Computed values

r2SCAN predicts that Ta2Si3 (C2/m) (on the lattice of Ta2Al3) has a computed band gap of 0.00 eV.
r2SCAN predicts that monoclinic Co1 Ir2 Pd1 Y2 (#12) (remark: not the ground state) has a net magnetic moment of 0.36 μB/atom.
PET-OMat-S (machine-learned potential) gives tetragonal Nb1 Ni3 Ta1 (#99) a volume of 13.8 Å³/atom.
rev-vdW-DF2 predicts that NbMoSeTe3 (P-6m2) has a density of states within about 0.4 eV of the Fermi level of 0.542 states/eV per atom.
r2SCAN gives Sc2GaAlN4 (I-4) (-1.5% uniaxial strain along [110]) a lowest optical phonon at the zone centre (negative if imaginary) of 224.6 cm⁻¹, a mean electronic relative permittivity of 5.689 and a long-wavelength refractive index (mean over directions) of 2.385.
WC gives cubic BaMoO3 a computed band gap of 0.00 eV.
PBEsol predicts that tetragonal Ga3 La1 Ni1 (#107) has a density of states within about 0.2 eV of the Fermi level of 0.497 states/eV per atom.
vdW-DF-cx gives double perovskite Ba2MnWO6 (#225) (remark: not the ground state) a volume of 13.8 Å³/atom.
r2SCAN predicts that monoclinic Cu3 Hg1 Pd1 (#15) has a computed band gap of 0.00 eV.
SG4 gives wolframite-type GaTaO4 (P2/c) (+1% biaxial strain in the (001) plane) a computed band gap of 3.52 eV. In the lab, unstrained GaTaO4 (P2/c) shows a band gap of 4.61 eV (powder, diffuse reflectance).
PBEsol predicts that tetragonal ordered Ti3Al0.5In0.5N (#123) has a volume of 14.0 Å³/atom.
PBE gives Mn23B2C4 (Imm2) a net magnetic moment of 0.49 μB/atom.
PBEsol predicts that FeNi3S4 (P-43m) (remark: without LO-TO splitting) has a highest zone-center phonon frequency of 406 cm-1.
PBEsol predicts that hexagonal In3 Ni3 Pd2 (#189) has a formation energy of -0.15 eV/atom.
HSE06 gives SrPbZr3O8 (Cm) a volume of 15.6 Å³/atom.
vdW-DF-cx predicts that monoclinic ordered Li2Si0.5Ge0.5S3 (#8) (+3% (001) biaxial strain, out-of-plane dimension fixed) has an energy relative to the unstrained cell of 9.293 meV/atom and a mean in-plane stress, positive in tension of 2.310 GPa.
rSCAN gives tetragonal Ga1 Mn2 N1 Pd1 (#123) (remark: not the ground state; doubtful: it relaxed to a cell whose proportions differ from the given one's by over 8%) a volume of 13.2 Å³/atom.
SCAN+rVV10 gives orthorhombic Hf1 Te5 (#63) (-3% [100] uniaxial strain) an energy relative to the unstrained cell of 6.400 meV/atom and a uniaxial stress, positive in tension of -2.338 GPa.
HSE06 predicts that tetragonal Cs1 Na1 O4 Os1 (#82) (-1% [001] uniaxial strain) has a computed smallest direct gap of 2.469 eV, an energy relative to the unstrained cell of 0.178 meV/atom and a uniaxial stress, positive in tension of -0.168 GPa.
OFR2 predicts that Mg7Cd (P-6m2) (remark: doubtful) has a density of states within about 0.2 eV of the Fermi level of 0.301 states/eV per atom.
HSE06 gives trigonal Nb1 S5 Se1 Sn2 (#156) (-2.25% uniaxial deformation along [11-20], cell otherwise fixed) a computed band gap of 0.00 eV.
HSE06+D3(BJ) predicts that 1T-HfTe2 (P-3m1) (+1.2% shear strain between [11-20] and [0001]) has a density of states within about 0.2 eV of the Fermi level of 0.085 states/eV per atom.
PBEsol gives rhombohedral Al2 Cd3 Se6 (#146) a mean electron effective mass of 0.15 m_e.
MACE-MPA-0+D3(BJ) (machine-learned potential) gives rhombohedral Bi3 S2 Sb1 Te4 (#160) (biaxially strained by -2.4% in the (0001) plane) an energy relative to the unstrained cell of 7.015 meV/atom and a mean in-plane stress, positive in tension of -1.570 GPa.